When LaAu2Li2 in I4/mmm (+0.8% biaxial strain in the (001) plane) is calculated with HISS+SOC, the cell volume per atom is 21.7 Å³/atom.

When MgPbSe6Sn4 in P2/m is calculated with r2SCAN meta-GGA, the cell volume per atom is 26.7 Å³/atom.

We ran OFR2 on Ba3CaRu2O9 in P-3m1 and found that its cell volume per atom is 13.6 Å³/atom. When Ba3CaRu2O9 (P63/mmc) is measured, the volume is 14.60 Å³/atom (diffraction).

We ran HSE06 hybrid DFT on ScNi3Ga2 in P63/mmc (-1% uniaxial strain along [0001]) and found that its cell volume per atom is 13.4 Å³/atom.

We ran HSE06 hybrid DFT on GeMgN2 in Cm and found that its theoretical band gap E_g is 2.77 eV. As measured, GeMgN2 (Pna21) has a band gap of 4.28 eV (film, optical transmittance).

When Bi3S3Sb in P21/m ((100) biaxial strain, ε = -1%) is calculated with r2SCAN meta-GGA, the m_e* is 0.43 m_e.

When W3ZrS7Te in P3m1 is calculated with GFN1-xTB (tight binding) (remark: doubtful: it relaxed to a cell whose proportions differ from the given one's by over 8%), the cell volume per atom is 18.3 Å³/atom.

We ran PBEsol+D3(BJ) on Cl5La2NNa2 in I4/mmm and found that its ΔH_f is -1.85 eV per atom.

When AuFeGa2Rh4 in P4/mmm ((001) biaxial strain, ε = +3%) is calculated with GGA-PBEsol, the cell volume per atom is 13.9 Å³/atom.

When Pt3V in P63/mmc (↑↓↑↓ spin stacking of (0001) planes) is calculated with HSE06 hybrid DFT, the total magnetic moment per atom is 0.00 μ_B/atom. When Pt3V (Pm-3m) is measured, the saturation moment per atom is 0.025 μB (4.2 K, high-field magnetization to 150 kOe).

When CdNa6S4 in P63mc is calculated with r2SCAN meta-GGA, the cell volume per atom is 22.7 Å³/atom.

When Cu2La2Mg in Immm is calculated with r2SCAN meta-GGA, the electronic DOS in a window of about ±0.2 eV centered on the Fermi energy is 0.743 states/eV per atom.

We ran HSE06+BSE on cubic ScPb2TaO6 in Fm-3m (at 3 GPa) and found that its index of refraction at 589 nm (excitons included) is 2.656. When ScPb2TaO6 (perovskite) at ambient pressure is measured, the refractive index is 2.489 (single crystal, at 590 nm, prism critical angle).

We ran mBEEF on Nb2S4Se2W in P-6m2 and found that its electronic DOS in a window of about ±0.2 eV centered on the Fermi energy is 0.659 states/eV per atom.

When AgRu5Ta4 in C2/m is calculated with GGA-PBEsol, the Debye temperature derived from elastic moduli is 339.5 K.

When C3Ge2Si4Sn in Imm2 is calculated with LAK, the electronic DOS in a window of about ±0.2 eV centered on the Fermi energy is 0.135 states/eV per atom.

We ran r2SCAN meta-GGA on ClHOSr in P3m1 and found that its cell volume per atom is 18.4 Å³/atom.

We ran r2SCAN meta-GGA on AgGa3PdRhY3 in P-6 and found that its cell volume per atom is 19.8 Å³/atom.

We ran r2SCAN meta-GGA on Ge4LaNi2Y in Amm2 ((001) biaxial strain, ε = +1.5%) and found that its theoretical band gap E_g is 0.00 eV.

We ran GGA-PBEsol on Fe7Co2Al3 in Immm (Immm order with 67% unlike pairs) and found that its ΔH_f is -0.17 eV per atom.

When Co2Pt5Sn in I4/mmm is calculated with GGA-PBEsol, the frequency of the lowest Γ-point optical mode (negative values denote imaginary frequencies) is 69.92 cm-1.

When Zn3Ga2Se6 in R3 (-2% biaxial strain in the (10-10) plane) is calculated with GGA-PBEsol, the cell volume per atom is 22.8 Å³/atom.

We ran DD-r2SCANH on AgSbS2 in Pnma (+1% biaxial strain in the (010) plane) and found that its theoretical band gap E_g is 1.93 eV. In the lab, unstrained AgSbS2 (miargyrite, monoclinic, Cc) shows a band gap of 1.72 eV (powder, diffuse reflectance spectroscopy).

When O6PtY2Zn in R-3 is calculated with DD-RSH-CAM, the theoretical lowest direct bandgap is 4.793 eV.